Simulation summary

## Al5As4GaSb2 (space group P2)
TM results
remark: doubtful: it includes the strain energy of another functional's geometry
formation energy: -0.25 eV/atom

## Mg2Pb5S5Se2 (space group Cm), neutral selenium-on-sulfur antisite (Se_S) (site 4 of 5), 42-atom supercell, elemental reference states
MS-B86bl results
remark: doubtful: it includes the strain energy of another functional's geometry
E_f: 0.04 eV

## Ba2Bi2O2Te3 (space group C2/m), neutral barium vacancy (V_Ba), 27-atom supercell, elemental reference states
PET-OMAD-S (machine-learned potential) results
E_f: 6.08 eV

## CaCoGa4Ni2 (space group R-3m)
MACE-MPA-0 (machine-learned potential) results
bulk modulus B: 81 GPa

## Zr2TaSnSe8, neutral Sn-on-Se antisite (site 7 of 8) in a sheet, 36-atom cell, from the pure elements
HSE06 results
remark: doubtful: it includes the strain energy of another functional's geometry
E_f: 0.85 eV

## CaLiSb(001) surface (space group Pnma), film 4.1 angstroms in thickness
HSE06 results
absorptance of the freestanding film at 589 nm: 0.753 %
absorptance of the freestanding film at 193 nm: 6.575 %

## InGa3Se3S (space group R3m), neutral Ga-on-Se antisite (site 1 of 3), 32-atom cell
mBEEF results
remark: doubtful: the moment doesn't fit the electron count, so bands are partly filled on this k-mesh
net μ_spin per cell: 0.778 μ_B
largest atomic spin magnetic moment: 0.168 μ_B

## Cu4La5Zn(110) surface (space group P4/mmm), film 5.1 angstroms in thickness
r2SCAN results
average nearest-neighbor distance: 2.845 Å
slab thickness between the outermost nuclei: 2.975 Å
closest atom–atom distance: 2.809 Å

## Rb2NaHgF6 (space group Fm-3m), In substituting for Hg, 1 in 4
PBEsol results
remark: doubtful: the average over energy may be far from the value at the Fermi level itself, and can even change the other way
electronic density of states near the Fermi level (within about 0.4 eV): 0.388 states/eV per atom

## Au4In3O8Sb (space group R-3m)
r2SCAN results
formation energy: -1.07 eV/atom

## Ag2Ca4Ga(10-11) surface (space group R-3m), film 4.4 angstroms in thickness
HSE06 results
work function φ: 2.48 eV

## BaBr4H2Sr (space group Pm)
PBEsol results
mean atomic volume: 27.2 A^3/atom

## B2TiW (space group Amm2)
HSE06 results
electronic density of states near the Fermi level (within about 0.2 eV): 0.155 states/eV per atom
mean Fermi speed: 5.502 10⁵ m/s

## I3Y (space group R-3), freestanding sheet, number of layers: 1
HSE06+D3 results
EA: 3.18 eV

## Al4As2InSb3 (space group Cm)
PBEsol results
direction-averaged hole mass mh (harmonic mean): 0.154 m_e
enthalpy of mixing ΔH_mix from the Cm end members In5As2Sb3 and Al5As2Sb3: 5.993 meV/atom

## Co3Mo2Rh3 (space group P-6m2), substitutional gold impurity at the cobalt site (Au_Co), 1/9 substitution
r2SCAN results
energy of substitution: 0.46 eV

## CaF5Ti (space group C2/c)
HSE06 results
calculated widest DOS gap near the Fermi level EF: 4.476 eV
calculated E_LUMO − E_HOMO: 3.304 eV
largest atomic spin magnetic moment: 0.763 μ_B

## B2GaTa5 (space group Fmmm)
BEEF-vdW results
electronic density of states near the Fermi level (within about 0.4 eV): 0.478 states/eV per atom

## BaNb2O6 (space group Pbam)
r2SCAN+rVV10 results
calculated widest DOS gap near the Fermi level EF: 3.095 eV
calculated E_LUMO − E_HOMO: 3.095 eV
experiment: BaNb2O6 (C2221): band gap = 3.84 eV (powder, diffuse reflectance)

## CoNiCu4 (space group P3m1), (11-20) surface, 3.7 Å film
PET-OMat-S (machine-learned potential) results
surface energy γ: 1.96 J/m2

## C2Ti2W (space group R3m), substitutional molybdenum impurity at the tungsten site (Mo_W), 25% Mo substitution
r2SCAN results
a: 3.035 Å
lattice constant c: 21.81 Å
mean dopant–neighbour distance over the 3 closest atoms: 2.116 Å
relative change in volume per atom: 0.101 %

## AgCdInS3 (space group Cm), (010) surface, 4.1 Å film
r2SCAN results
EA: 3.92 eV

## C2HfN2Zr3 (space group Pmm2), substitutional molybdenum impurity at the zirconium site (Mo_Zr) (site 3 of 3), 1/12 substitution
OFR2 results
electronic density of states near the Fermi level (within about 0.4 eV): 0.265 states/eV per atom

## Nb2MoNi (space group P4/mmm), (110) surface, 6.8 Å film
vdW-DF-C09 results
electronic density of states near the Fermi level (within about 0.2 eV): 1.014 states/eV per atom

## Sc3Pd2 (space group R-3), W substituting for Sc (10-fold site), 1 in 18
HSE06 results
electronic density of states near the Fermi level (within about 0.4 eV): 0.729 states/eV per atom

## La3BiS2 (space group P-3m1)
PET-OMAD-S (machine-learned potential) results
Hill shear modulus: 23.05 GPa
E_VRH: 61.83 GPa
C11: 96.98 GPa
C12: 36.59 GPa
C13: 60.26 GPa
C33: 74.94 GPa

## Al5As2Sb4Si (space group Cm), widely separated impurity pair
r2SCAN results
calculated E_LUMO − E_HOMO: 0.000 eV

## C3NTi3V(11-20) surface (space group R3m), film 6.0 angstroms in thickness
MS-B86bl results
electronic density of states near the Fermi level (within about 0.2 eV): 0.499 states/eV per atom

## InLaRu(10-10) surface (space group P-62m), film 6.4 angstroms in thickness
HSE06 results
work function φ: 2.80 eV

## Al4AsIn2Sb5 (space group P1), neutral aluminum vacancy (V_Al) (site 4 of 4), 24-atom supercell, elemental reference states
MACE-MPA-0 (machine-learned potential) results
E_f: 1.50 eV

## CoRh2S3Se (space group R-3m)
SevenNet-0 (machine-learned potential) results
Debye temperature from elastic constants: 252.6 K

## HfGe2 (space group P6222)
HSE06 results
electronic density of states near the Fermi level (within about 0.2 eV): 0.301 states/eV per atom